| Crystal | Space group | Case | Method | Result | lab value |
|---|---|---|---|---|---|
| barium strontium molybdenum oxide (Ba2SrMoO6) | C2/m | - | r2SCAN | formation energy from the elements -2.87 eV atom⁻¹ | - |
| Na2CrCl4 | C2/c | - | r²SCAN+U+rVV10 | computed energy gap 3.05 eV | - |
| ZrTaCH | P-3m1 | - | PBE | formation energy from the elements -0.71 eV atom⁻¹ | - |
| Ba3Re2O9 | R-3m | - | PBE | volume 14.3 Å3/atom | - |
| antiperovskite Lu3AlC | Pm-3m | - | r2SCAN | modulus of rigidity (G) 82 GPa; Young's modulus 191 GPa | - |
| tin(IV) hydride (SnH4) | I4/mmm | - | rev-vdW-DF2 | magnetization M 0.00 μB/atom | - |
| Cs-Ni-Sn compound CsNi3Sn5 | R-3m | - | r2SCAN | computed energy gap 0.00 eV | - |
| PbGeF8 | C2/m | - | r2SCAN | mass per unit volume 5.19 g/cm^3; E_compound − E_competing phases 6 meV per atom; E_coh per atom 3.66 eV atom⁻¹ | - |
| Pd2SeSCl2 | Cm | - | r²SCAN+rVV10 | mass per unit volume 4.92 g/cm^3; E_compound − E_competing phases 34 meV per atom; E_coh per atom 3.40 eV atom⁻¹ | - |
| sodium vanadium oxide (Na5V4O8) | P-3m1 | - | r2SCAN | formation energy from the elements -2.24 eV atom⁻¹ | - |
| holmium copper germanide (Ho3Cu4Ge4) | Immm | - | r2SCAN | volume 17.2 Å3/atom | volume = 17.33 Å³/atom (diffraction) |
| Ca-Zn compound CaZn | Cmcm | - | r²SCAN+rVV10 | K_0 36 GPa; modulus of rigidity (G) 15 GPa; Young's modulus 40 GPa | - |
| IrSbTe | P2_13 | - | r²SCAN+rVV10 | magnetization M 0.00 μB/atom | - |
| sodium germyl (NaGeH3) | R3m | - | r2SCAN | mass per unit volume 1.80 g/cm^3; E_coh per atom 2.44 eV atom⁻¹ | - |
| V2FePt3 | Cmmm | - | r2SCAN | site magnetic moment (max.) 3.15 μ_B; μ_0M_s 0.00 T; absolute DOS spin polarization at E_F 0.0 %; energy advantage of parallel spin alignment over the best alternative arrangement -192.6 meV per magnetic atom | - |
| Y3FePd2Al3 | P-62m | - | r2SCAN | volume 19.6 Å3/atom | - |
| Mn2O(SO4) | I4_1/amd | - | r2SCAN | volume 12.2 Å3/atom | - |
| strontium ruthenium oxide (Sr2Ru2O7) | Fd-3m | - | r2SCAN | mass per unit volume 5.72 g/cm^3; E_compound − E_competing phases 81 meV per atom; E_coh per atom 5.17 eV atom⁻¹; DOS at the Fermi level 0.34 per eV per atom | - |
| thallium manganese fluoride (Tl3Mn4F13) | I4/mmm | - | r2SCAN | site magnetic moment (max.) 4.14 μ_B; μ_0M_s 0.00 T; energy advantage of parallel spin alignment over the best alternative arrangement -4 meV per magnetic atom | - |
| K3PdP2I | P2_1/m | - | r²SCAN+rVV10 | volume 30.1 Å3/atom | - |
| sodium lithium oxide (Na8Li2O5) | R-3m | - | HSE06 | computed energy gap 3.76 eV | - |
| barium iron arsenide (BaFe2As2) | I4/mmm | - | r²SCAN+rVV10 | magnetization M 0.00 μB/atom | - |
| rubidium tantalate (RbTaO3) | R3m | - | r²SCANh | computed energy gap 3.74 eV | - |
| GdAl3O6 | P63/m | - | PBE | bulk elastic modulus 179 GPa | - |
| sodium manganate(VII) (NaMnO4) | I4_1/a | ISPIN = 1 | r2SCAN | volume 12.9 Å3/atom | - |
| ZnSnSb2 | I-42d | - | r²SCAN+rVV10 | volume 31.1 Å3/atom | - |
| barium manganese mercury germanide (Ba6MnHg2Ge) | P4/nmm | - | r2SCAN | magnetization M 0.03 μB/atom | - |
| diaspore-type Fe(OH)F | - | double counting: following, kelvin: 600 | PBEsol+DMFT at 600 K, paramagnetic | DMFT bandgap E_g in the PM phase 3.7 eV; maximum persistent local magnetic moment along one axis in the paramagnetic state (DMFT) 3.9 μ_B; largest instantaneous local magnetic moment along one axis from DMFT 3.91 μ_B | - |
| titanium monochloride (TiCl) | C2/m | - | r²SCAN+U+rVV10 | formation energy from the elements -1.16 eV atom⁻¹ | - |
| Mg(ClO2)2·6H2O | P4_2/nmc | - | r²SCAN+rVV10 | magnetization M 0.00 μB/atom | - |
| RbBaI3 | Cmcm | - | HSE06 | computed energy gap 4.65 eV | - |
| Sr2Pb2CuFeO6 | Pnc2 | - | r²SCAN+U | mass per unit volume 7.17 g/cm^3; E_compound − E_competing phases 5 meV per atom | - |